With DFT (LDA), we obtain for RbK2H2F in I4/mmm an average electron effective mass of 1.24 m_0.

With DFT (r2SCAN), we obtain for Ti2NbW3N6 in R3 a theoretical band gap of 0.00 eV.

With LDA (VWN), we obtain for HfMnAu4 in C2/m ([010], [100] shear strain component = +4.5%) a D(E) averaged from about 0.2 eV below to about 0.2 eV above E_F of 0.399 states/eV per atom, a spin polarization near the Fermi level of 24.23 % and a largest local magnetic moment (spin contribution) of 3.974 μ_B.

With HSE12, we obtain for Cu2As in Fm-3m a lowest zone-centre optic mode frequency (negative when imaginary) of 123.9 cm-1.

Calculations on CaB2SiO6 in R-3 with HSE06+BSE yield an E_b (lowest direct exciton) of 1.434 eV, a lowest bright exciton energy of 7.026 eV and a real part of the complex refractive index at 589 nm with excitonic effects of 1.783.

With DFT (r2SCAN), we obtain for Pt3Ni2In in P4/mmm (cell parameters taken from Pt3Ni2Au) (remark: doubtful; without LO-TO splitting) an ω_max(Γ) of 235 cm-1.

Calculations on ordered Sr0.5Ca0.5Te in P4/mmm with PET-OMat-S (machine-learned potential) yield an atomic volume of 35.5 A^3/atom.

Calculations on C2F6S in P21/m with r2SCAN+D3(BJ) yield an atomic volume of 13.5 A^3/atom.

Calculations on hexagonal chromium disilicide (-1% isotropic strain within the (0001) plane) with DFT (r2SCAN) yield an a of 4.322 Å, a lattice parameter c of 6.346 Å, a ρ_calc of 5.250 g/cc, a mean NN distance of 2.455 Å, a shortest center-to-vertex distance in the Cr coordination polyhedron of 2.457 Å and a largest Cr–ligand distance in the first coordination shell of 2.499 Å. Experiment gives unstrained CrSi2 (P6222) a density of 4.93 g/cm³ (298 K, experimental, not X-ray density). Experiment gives unstrained CrSi2 (hexagonal CrSi2 type, P6222) a = 4.428, c = 6.369 Å (300 K).

Calculations on Nb2Pt in I4/mcm (+1.6% isotropic strain within the (001) plane) with hybrid DFT (HSE06) yield a lowest zone-centre optic mode frequency (negative when imaginary) of 91.73 cm-1.

Calculations on InGdPtGe2 in I-4m2 with SevenNet-l3i5 (machine-learned potential) yield a Voigt–Reuss–Hill shear modulus of 6.72 GPa, an isotropic Young's modulus in the Voigt–Reuss–Hill (VRH) scheme of 19.66 GPa, a c11 of 97.93 GPa, a c12 of 88.06 GPa, a c13 of 79.63 GPa and a c33 of 105.6 GPa.

With DFT-PBEsol, we obtain for Cd2Zn3Se3Te2 in R3m (+0.5% biaxial strain in the (11-20) plane) a lowest zone-centre optic mode frequency (negative when imaginary) of 25.16 cm-1.

With DFT (LDA), we obtain for ScZr2Zn6 in P6/mmm (remark: doubtful: it includes the strain energy of another functional's geometry) a formation enthalpy of -0.31 eV per atom.

With MACE-MPA-0 (machine-learned potential), we obtain for ordered AgZn0.5Cd0.5 in I-4m2 an atomic volume of 17.9 A^3/atom.

With rigid-ion Morse (force field), we obtain for ordered Mg0.5Zn0.5O in P-6m2 an atomic volume of 11.0 A^3/atom.

With DFT (r2SCAN), we obtain for NbAg2Cu in P4/mmm a net magnetic moment μ of 0.73 μB/atom.

Calculations on chromium diarsenide in C2/m (ε_[001] = +3%, uniaxial) with DFT (r2SCAN) yield a lowest zone-centre optic mode frequency (negative when imaginary) of 131.3 cm-1.

Calculations on L12 TiPd3 in Pm-3m (+1.5% isotropic strain within the (111) plane) with r2SCAN+rVV10 yield an average Fermi velocity of 2.241 10⁵ m/s, a strain-induced change in total energy of 7.779 meV per atom and a direction-averaged in-plane stress σ_ip (positive for tension) of 5.659 GPa.

Calculations on MgCdZn2S4 in Amm2 with evGW@r2SCAN yield a theoretical smallest direct gap of 3.686 eV.

With DFT (r2SCAN), we obtain for Nb3Cu2 in I4/mmm (at 4 gigapascals) an atomic volume of 15.3 A^3/atom.

Calculations on Co3Cu2Ge in Cmmm with DFT-PBEsol yield a net magnetic moment μ of 0.51 μB/atom.

With MACE-MPA-0 (machine-learned potential), we obtain for MgScCu in Cmcm an atomic volume of 18.7 A^3/atom.

With BEEF-vdW, we obtain for RePtMo2S8 in P-6m2 an atomic volume of 20.0 A^3/atom.

With hybrid DFT (HSE06), we obtain for InAuCu2Sn8 in I4/mmm an atomic volume of 25.2 A^3/atom.

Calculations on Ag2InGaTe4 in I-4 with GW (G0W0 from HSE06) yield a theoretical band gap of 1.34 eV. Experiment gives AgGa0.5In0.5Te2 (alloy, I-42d) a band gap of 1.14 eV (film, optical absorption).

With r2SCAN+rVV10, we obtain for Ca2SnGeCl8 in P-1 a highest phonon frequency at q = 0 for the cell used in the calculation of 270.8 cm-1.

With SevenNet-0 (machine-learned potential), we obtain for antifluorite dilithium telluride an atomic volume of 22.9 A^3/atom. Measurements on it find a volume of 22.93 Å³/atom (diffraction).

Calculations on MgZn4S3Te2 in Imm2 (+1% uniaxial strain along [100]) with DFT-PBEsol yield a lowest zone-centre optic mode frequency (negative when imaginary) of 38.67 cm-1.

Calculations on AgGaSiSe4 in I-4 with DFT (r2SCAN) yield an average electron effective mass of 0.22 m_0.

Calculations on Ag4Co in I4/m with hybrid DFT (HSE06) yield a D(E) averaged from about 0.2 eV below to about 0.2 eV above E_F of 0.230 states/eV per atom, a spin polarization near the Fermi level of -10.55 % and a largest local magnetic moment (spin contribution) of 2.444 μ_B.

Calculations on Bi2VSbO8 in I-4 with DD-r2SCANH yield a theoretical band gap of 3.91 eV.

With SevenNet-0 (machine-learned potential), we obtain for BeCdGe2Bi4 in I-4 a formation enthalpy of 0.24 eV per atom.